DFT results

r2SCAN+D3(BJ) gives C8H18N2Se4 (space group C2/m) a V/N of 11.7 Å^3/atom.
r2SCAN+rVV10 predicts that Ir2Pt7 (space group P-31m, No. 162) has a V/N of 14.9 Å^3/atom.
PBEsol predicts that Mg3Cu4Al (space group I4/mmm, No. 139) has a V/N of 14.4 Å^3/atom.
PET-OMAD-S+D3(BJ) (machine-learned potential) predicts that chalcopyrite lithium indium ditelluride has a V/N of 30.7 Å^3/atom.
PET-MAD-S 1.6 (machine-learned potential) gives KSeO4 (space group P-1, No. 2) a V/N of 17.0 Å^3/atom.
HSE06 predicts that FeRh2Se4 (space group P-1, No. 2) (remark: doubtful: the cell isn't fully relaxed) has a V/N of 19.4 Å^3/atom.
PBEsol predicts that SrCaPdNiAs4 (space group P1, No. 1) has a V/N of 20.0 Å^3/atom.
r2SCAN predicts that TiP (space group Fm-3m) has a V/N of 15.5 Å^3/atom.
N12 gives Sc2InB2N5 (space group P-1, No. 2) a V/N of 10.6 Å^3/atom.
rev-vdW-DF2 gives stannous oxide (space group I4/m, No. 87) (+1.2% biaxial strain parallel to (100)) a V/N of 22.1 Å^3/atom. When unstrained SnO (P4/nmm) is measured, the volume is 17.48 Å³/atom (diffraction).
N12 predicts that ZnGa2GeN4 (space group I-42m, No. 121) has a V/N of 11.2 Å^3/atom.
PBEsol gives Al5AgSeS7 (space group R3m, No. 160) a V/N of 18.6 Å^3/atom.